Measurements on Cu3PS4 (Pmn21) find a volume of 17.52 Å³/atom (diffraction). At the r2SCAN meta-GGA level, copper(I) tetrathiophosphate in I-42m, tetragonal shows a volume of 17.2 Å³/atom.

At the PET-MAD-S 1.6 (machine-learned potential) level, Pt₁₀RhIr in C2/m, monoclinic (under biaxial strain of +3% in the (001) plane) shows a volume of 15.4 Å³/atom.

According to HSE06 hybrid DFT, GaPd₃ in Pm-3m, cubic has a volume of 14.7 Å³/atom.

Experimentally, Ca2SnO4 (Pbam) at ambient pressure has a volume of 13.02 Å³/atom (diffraction). According to HSE06 hybrid DFT, dicalcium stannate in Pbam, orthorhombic (under an applied pressure of 12 GPa) has a volume of 12.0 Å³/atom.